alpha-lead monoxide / r2SCAN+rVV10 (remark: doubtful: it includes the strain energy of another functional's geometry) / formation energy from the elements: -1.36 eV per atom [experiment: formation enthalpy -51.5 kcal/mol (litharge, 298 K)]
V₃ReS₈, 2D slab / GGA-PBE / formation energy from the elements: -0.84 eV per atom
orthorhombic Ag₃Cu₃Sn₂ in Pmm2, no. 25 / GGA-PBE / formation energy from the elements: 0.06 eV per atom
MoTeSe in C2/m / PET-MAD-S 1.6+D3(BJ) (machine-learned potential) / formation energy from the elements: -0.52 eV per atom
tetragonal RuNiSi₄ in P4/mmm, no. 123 / GGA-PBE / formation energy from the elements: -0.35 eV per atom
chalcopyrite CuAlS2 in I-42d / GGA-PBEsol / formation energy from the elements: -0.84 eV per atom
CsGeI3 in P4/mbm / GGA-PBEsol (remark: doubtful: it includes the strain energy of another functional's geometry) / formation energy from the elements: -1.00 eV per atom
YFe2Si2 in I4/mmm / GGA-PBEsol / formation energy from the elements: -0.75 eV per atom
trigonal YScAlN₃ in P3m1, no. 156 / PET-OMat-S (machine-learned potential) / formation energy from the elements: -1.52 eV per atom
HfZrTaSe6 in Cm, sheet, 1 layer / PET-OMAD-S (machine-learned potential) (remark: doubtful: it includes the strain energy of another functional's geometry) / formation energy from the elements: -1.12 eV per atom
Bi2Sb2SeS3Te2 in Pm / PBE+D3(BJ) / formation energy from the elements: -0.27 eV per atom
monoclinic HfTaSe₃Te in Pm, no. 6 / r2SCAN meta-GGA (remark: doubtful: it includes the strain energy of another functional's geometry) / formation energy from the elements: -1.05 eV per atom
marcasite-type iron diselenide in Pnnm, no. 58 / GGA-PBEsol (remark: doubtful: it includes the strain energy of another functional's geometry) / formation energy from the elements: -0.45 eV per atom [experiment: formation enthalpy -108.7 kJ/mol, or -0.3755 eV/atom (powder, 298.15 K, assessed thermochemical data)]
orthorhombic ordered Sr₀.₅Ca₀.₅Fe₂As₂ in Cmmm, no. 65 / GGA-PBE / formation energy from the elements: -0.50 eV per atom
cubic ordered In₀.₇₅Ga₀.₂₅Sb in P4̄3m, no. 215 / revTPSS / formation energy from the elements: -0.04 eV per atom
orthorhombic CsHgSbSe₃ in Cmc2₁, no. 36 / DFT-LDA / formation energy from the elements: -0.54 eV per atom
tetragonal NaLiCu₂TiSe₄ in P4̄2m, no. 111 / r2SCAN meta-GGA / formation energy from the elements: -1.00 eV per atom
Mn6AlGaC2 in Fm-3m / MACE-MPA-0 (machine-learned potential) / formation energy from the elements: -0.22 eV per atom
orthorhombic WTiRu₂O₈ in Cmm2, no. 35 / GGA-PBE / formation energy from the elements: -1.81 eV per atom
tetragonal RuAl₂ in I4/mmm, no. 139 / r2SCAN+rVV10 (remark: doubtful: it includes the strain energy of another functional's geometry) / formation energy from the elements: -0.75 eV per atom
Sn2GeSiO8 in C2/m / DFT-LDA / formation energy from the elements: -2.21 eV per atom
rhombohedral LiCo₃Fe₃Si₃Ge in R3m, no. 160 / PET-OMat-S (machine-learned potential) / formation energy from the elements: -0.33 eV per atom
monoclinic TaSn₃Se₈ in C2/m, no. 12, 2D slab, 1 monolayer / SevenNet-l3i5 (machine-learned potential) (remark: doubtful: it includes the strain energy of another functional's geometry) / formation energy from the elements: -0.48 eV per atom
trigonal Ti₃Mo₃C₄Si₂ in P3m1, no. 156 / GGA-PBEsol / formation energy from the elements: -0.55 eV per atom